Formula; Symmetry; Case; Method; Remark; Result; lab value
ordered Mg0.75Zn0.25O; No. 65; +1% uniaxial strain along [100]; DFT (PBE); -; "longest distance from Zn to its first shell of neighbours 2.176 Å; mean transverse strain -0.227 %"; -
Mg3GeO4; Cm; at 6 GPa; rev-vdW-DF2; -; "longest distance from Mg to its first shell of neighbours 2.208 Å; change in volume -5.411 %"; -
MnFeSe2; P-4m2; -; DFT-LDA; -; "density of states within about 0.2 eV of the Fermi level 0.880 states/eV per atom; mean Fermi velocity 2.143 10⁵ m/s; spin polarisation near the Fermi level -32.00 %; largest spin moment on one atom 1.154 μB"; -
tetrataenite (FeNi); -; -2.4% biaxial strain in the (001) plane; MACE-MPA-0 (machine-learned potential); -; "energy relative to the unstrained cell 12.58 meV/atom; mean in-plane stress, positive in tension -7.687 GPa"; -
Cu2InAl3; Fmm2; -; MACE-MPA-0 (machine-learned potential); -; volume 16.2 Å³ per atom; -
OPb; -; sheet; DFT (PBEsol); doubtful; ionization potential 4.75 eV; -
Hg2AsCl; P3m1; on the lattice of Cd2AsCl; DFT (PBEsol); doubtful; mean Fermi velocity 3.860 10⁵ m/s; -
Ge2SnSiO8; P1; -2.25% biaxial strain in the (001) plane; HSE06@PBE; -; theoretical smallest direct gap 5.198 eV; -
LaGaO3; I4/mcm; -; DFT (PBEsol); -; volume 11.6 Å³ per atom; LaGaO3 (Pnma): volume 11.78 Å³/atom (diffraction)
ordered Ba0.5Sr0.5TaO3; No. 123; -; DFT (PBEsol); doubtful: it includes the strain energy of another functional's geometry; energy of formation -3.04 eV per atom; -
beta1-AlCu3; -; -; SevenNet-l3i5 (machine-learned potential); -; volume 12.4 Å³ per atom; -
ordered Mg0.5Zn0.5O; No. 156; -3.6% biaxial strain in the (0001) plane, other dimensions held; DFT (PBEsol); -; theoretical smallest direct gap 1.326 eV; Mg0.5Zn0.5O (alloy, P63mc): band gap 4.5 eV (film)